Calculated properties

rSCAN predicts that GaAl3B2As6 (space group Cm) (-1.5% (001) biaxial strain) has an electron effective mass m* of 0.24 m0.
PBE gives Pb6SSe2Te3 (space group C2) (remark: doubtful) a reciprocal of the direction-averaged inverse hole effective mass of 0.148 m0.
PBE predicts that zinc tin arsenide (ZnSnAs2) (space group P-4m2) has a min. optical phonon freq. at Γ (imag. as negative) of 58.81 cm^-1.
HSE06@PBE predicts that cadmoselite (cadmium selenide) (+3% strain applied along the [0001] axis) has a computed lowest direct band-gap energy E_dir of 1.326 eV. Measurements on unstrained CdSe (P63mc) find a band gap of 1.8 eV (0 K).
PBE predicts that Pd2GeSi (space group Pmn2_1) has a density of states within about 0.2 eV of the Fermi energy of 0.306 states/eV per atom.
rSCAN gives a sheet of ZrSSe (under an in-plane biaxial strain of +3%) a reciprocal of the direction-averaged inverse hole effective mass of 0.252 m0, a strain energy of 19.13 meV atom⁻¹ and an average in-plane stress σ2D (+ tensile, − compressive) of 2.406 N/m.
r2SCANh gives monoclinic zirconium dioxide (space group P2_1/c) a computed lowest direct band-gap energy E_dir of 5.071 eV. When it is measured, the smallest direct gap is 5.3 eV (monoclinic, electron energy loss spectroscopy).
MACE-MPA-0 (machine-learned potential) gives HfZr7N8 (space group C2/m) (-1.5% (001) biaxial strain) a cell volume per atom of 12.0 Å3/atom.
PBE+D3(BJ) predicts that W2Mo2S7Se (space group P3m1) (+2% biaxial strain in the (0001) plane) has a unit-cell parameter a of 3.230 Å, a c of 24.20 Å, a ρ of 6.556 g/cm³, an average distance from each atom to its closest neighbor of 2.428 Å, a shortest Se–neighbor distance in the first coordination shell of 2.534 Å and a distance from selenium to the furthest atom in its first coordination sphere of 2.534 Å.
RPBE predicts that zinc-blende InP (space group F-43m) (+2.4% biaxial strain in the (001) plane, other dimensions held) has a computed VBM–CBM gap of 0.44 eV. In the lab, unstrained InP (F-43m) shows a band gap of 1.34 eV (298 K).
PBEsol predicts that InGa2Al3N6 (space group P3m1) has an E_f of -0.90 eV/atom.
PBE+D3(BJ) predicts that Si3Ge3N8 (space group R3) (+4.5% strain applied along the [0001] axis) has a strain energy of 25.11 meV atom⁻¹ and a uniaxial tensile stress (negative in compression) of 16.49 GPa.
PBE gives HfTi3Si4 (space group Pm) a cell volume per atom of 15.6 Å3/atom.
HSE06 predicts that a sheet of Ge2Sc2S5 has a VBM depth below vacuum of 6.26 eV.
PW91 gives Ba2PbGeF12 (space group C2/m) (-1.5% strain applied along the [010] axis) a reciprocal of the direction-averaged inverse hole effective mass of 3.545 m0, a strain energy of 0.554 meV atom⁻¹ and a uniaxial tensile stress (negative in compression) of -0.729 GPa.
r2SCAN gives LaLuO3 (space group C2/m) a shortest La–neighbor distance in the first coordination shell of 2.353 Å and a distance from lanthanum to the furthest atom in its first coordination sphere of 2.643 Å.
PBEsol predicts that Pt2SeTe3 (space group P1) has a cell volume per atom of 23.2 Å3/atom.
WC gives HfZr3N4 (space group R-3m) (-2.25% strain applied along the [0001] axis) a computed VBM–CBM gap of 0.00 eV.
MACE-MPA-0 (machine-learned potential) predicts that Sc2Ge2O7 (space group Fd-3m) (-0.8% biaxial strain in the (111) plane) has a cell volume per atom of 10.4 Å3/atom.
r2SCAN predicts that Zr2HfO6 (space group P-3m1) (at 5 GPa) has a reciprocal of the direction-averaged inverse hole effective mass of 0.709 m0.
PBE predicts that B2 rhodium aluminide (space group Pm-3m) has a density of states within about 0.2 eV of the Fermi energy of 0.278 states/eV per atom, an average electron speed at the Fermi level of 5.038 10⁵ m/s, a Voigt–Reuss–Hill shear modulus of 91.18 GPa, a Hill-averaged Young's modulus of 236.8 GPa, an elastic stiffness c11 of 289.3 GPa and an elastic stiffness c12 of 148.9 GPa.
LDA predicts that Nb3MoS2Se6 (space group P3m1) (remark: doubtful) has a density of states within about 0.4 eV of the Fermi energy of 0.553 states/eV per atom.
B3LYP predicts that Al3InP4 (space group P-43m) (+0.5% (001) biaxial strain) has a computed VBM–CBM gap of 3.09 eV.
PBE predicts that CsH2SbO4 (space group P2_1) (remark: doubtful) has a reciprocal of the direction-averaged inverse hole effective mass of 8.175 m0.